[r²SCAN] rhombohedral ZnAgPdLa (R3m): mean Bader basin volume (La) = 23.1 Å³, mean Bader basin volume (Pd) = 23.5 Å³, mean Bader basin volume (Ag) = 23.2 Å³, mean Bader basin volume (Zn) = 16.7 Å³
[r²SCAN] cubic IrMgSr2O6 (Fm-3m): volume = 12.2 Å³ per atom
[r²SCAN] rhombohedral Au6MgBa2Si (R-3m) (remark: metallic, and in good metals electrons carry most of the heat): bulk over shear modulus = 3.32, longitudinal sound speed = 3.04 km/s, transverse sound speed = 1.41 km/s, mean sound speed = 1.58 km/s, Debye temperature = 163 K, minimum lattice thermal conductivity = 0.39 W/(m K)
[HSE] monoclinic TaNiLaSrO6 (Cm): calculated band gap = 3.94 eV
[r2SCAN+SOC] monoclinic Mo4ZrMgK2O16 (C2/m): valence spin splitting = 0.00 meV, valence spin splitting coefficient α = 0.00 eV Å, conduction spin splitting = 0.00 meV, conduction spin splitting coefficient α = 0.00 eV Å
[r²SCAN] trigonal Sn6MgBa2 (P-3m1): formation energy = -0.47 eV per atom
[r²SCAN] orthorhombic Ir6Rh5V (Immm): colour CIELAB (L*) = 90, colour CIELAB (a*) = 0.00, colour CIELAB (b*) = 1, colour CIELAB (C*) = 1
[r2SCAN+rVV10] monoclinic Bi2S3 (C2/m): bulk modulus = 53 GPa; vs experiment: Bi2S3 (Pnma): bulk modulus = 38.9 GPa (powder, pressure-volume equation of state)